Calculated properties

rVV10 predicts that CuC2N3 (space group Cmcm) (-1% biaxial strain in the (010) plane) (remark: doubtful: it relaxed to a cell whose proportions differ from the given one's by over 8%; without LO-TO splitting) has a highest Γ-point phonon frequency of 2361 cm⁻¹. Experiment gives unstrained CuC2N3 (Cmcm) a highest zone-centre phonon of 2294 cm⁻¹ (powder, Raman and infrared spectroscopy).